Compound & Space group & Case & measured & Theory & Calculated lowest direct bandgap [eV] \\
\hline
Mg1 S2 Se1 Zn2 & P3m1 & +3% biaxial strain in the (0001) plane & - & WC & 1.391 \\
Mg5ZnO6 & C2/m & +1% biaxial strain in the (001) plane & - & GGA-PBE & 3.612 \\
Sc2InGaO6 & R3 & +0.5% biaxial strain in the (0001) plane & - & PW91 & 3.066 \\
Al2 As1 Ga1 Sb2 & P3m1 & - & - & r2SCANh & 0.385 \\
O6 Pb1 Sr1 Zr2 & P4/mmm & - & - & vdW-DF-cx & 3.048 \\
SrPbTi2O6 & P4/mmm & -0.75% biaxial strain in the (001) plane & - & GGA-PBEsol & 2.017 \\
O8 Si3 W1 & C2 & -1% uniaxial strain along [001] & - & HSE06@PBE & 2.834 \\
Al1 In1 N7 Sc5 & Cm & -0.8% biaxial strain in the (001) plane & - & GGA-PBEsol & 1.005 \\
Al1 Ga1 N1 P1 & Pmc2$_{1}$ & -1.5% biaxial strain in the (001) plane & - & revPBE+D3 & 0.387 \\
S8 Se2 Sn4 Zr1 & P3m1 & - & - & rev-vdW-DF2 & 1.000 \\
BaSb2O6 & P-31m & - & - & r²SCAN & 3.917 \\
O8 P4 Zr7 & P$\bar{1}$ & - & - & GGA-PBEsol & 0.766 \\
Ba1 Hf2 O6 Sn1 & Pmm2 & - & - & GLLB-SC & 5.161 \\
cubic boron arsenide & - & - & smallest direct gap 4.12 eV (zinc blende, 300 K, spectroscopic ellipsometry) & HSE06@PBE & 4.090 \\
orthorhombic tridymite (silica) & C222$_{1}$ & +2% biaxial strain in the (001) plane, other dimensions held & unstrained SiO2 (P42/mnm): optical gap 8.75 eV (single crystal, 290 K, optical absorption threshold) & GGA-PBEsol & 5.387 \\
SnGeO3 & C2/m & +1.5% biaxial strain in the (001) plane, other dimensions held & - & PBE0@PBE & 2.435 \\
beta-InGaO$_{3}$ & - & - & band gap 3.3 eV (β-Ga2O3 type, approximate) & LDA & 1.356 \\
Al2 Ga3 In1 P6 & P$\bar{4}$m2 & -1% biaxial strain in the (110) plane & - & PBE0@PBE & 2.683 \\
YAlO$_{3}$ (yttrium orthoaluminate) & Imma & -1% biaxial strain in the (001) plane & - & HSE06@PBE & 6.235 \\
RbCaInP2 & P-4m2 & - & - & PBE+D3 & 0.980 \\
ScGe2SbSe5 & P3m1 & - & - & r2SCAN0 & 1.685 \\
Ba3 Ge1 Te4 & Pm$\bar{3}$m & - & - & r²SCAN & 1.240 \\
CuSbS$_{2}$ (copper antimony disulfide) & Pnma & - & smallest direct gap 1.6 eV (300 K, optical absorption) & optB88-vdW & 1.004 \\
S1 Se3 Sn2 & P3m1 & -1.5% biaxial strain in the (0001) plane & - & LDA & 0.746 \\